## Rb3Bi (Fm-3m), at 2 GPa
MACE-MPA-0 (machine-learned potential) results
cell volume per atom: 40.5 Å^3/atom

## InCl3, isolated sheet, on the lattice of InBr3
PBE0@PBE results
computed VBM–CBM gap: 5.74 eV

## Zn2SeTe (P3m1)
LDA results
GH: 27.10 GPa
Hill-averaged Young's modulus: 71.04 GPa
elastic tensor component C11: 100.7 GPa
elastic tensor component C12: 46.84 GPa
elastic tensor component C13: 36.51 GPa

## SnTiSr2O6 (Fm-3m, cubic)
MACE-MPA-0 (machine-learned potential) results
cell volume per atom: 13.0 Å^3/atom

## wurtzite InSb (P63mc, hexagonal)
r2SCAN results
remark: without LO-TO splitting
highest phonon wavenumber at q = 0 (without LO–TO splitting): 176 cm-1
experiment: InSb (zincblende, F-43m): highest zone-centre phonon 179.6 cm⁻¹ (300 K, polarized micro-Raman)

## Ba2SnTiO6 (P4mm)
LDA results
remark: doubtful: it includes the strain energy of another functional's geometry
E − E(Pmm2): -7.21 meV/atom

## willemite-II Si3N4 (I-43d), -1.5% uniaxial strain along [111]
PBEsol results
lattice constant a: 6.436 Å
mass density: 3.495 g/cm^3
mean NN distance: 1.739 Å
minimum distance from N to its nearest neighbors: 1.737 Å
d_max from N to its first coordination shell: 1.749 Å
strain averaged over the two transverse directions: 0.280 %
experiment: unstrained Si3N4 (β, P63/m): density 3.2 g/cm³ (whisker)

## NbCrPbSrO6 (F-43m, cubic)
PET-OMat-S (machine-learned potential) results
cell volume per atom: 12.9 Å^3/atom

## NbTaS4 (P-6m2, hexagonal), +1.6% biaxial strain in the (0001) plane
rVV10 results
out-of-plane strain ε⊥ for the (0001) orientation: -0.828 %

## PbZnSeTe (P3m1, trigonal)
r2SCAN results
E_form: -0.48 eV atom⁻¹

## BiCoTe (P2/m, monoclinic), +1.2% uniaxial strain along [100]
PBE results
d_max from Bi to its first coordination shell: 2.668 Å
strain averaged over the two transverse directions: -0.379 %

## Ge5C3 (P-43m, cubic)
LDA results
GH: 113.7 GPa
Hill-averaged Young's modulus: 271.0 GPa
elastic tensor component C11: 262.0 GPa
elastic tensor component C12: 88.92 GPa
elastic tensor component C44: 136.5 GPa
Poisson's ratio (Voigt–Reuss–Hill average): 0.192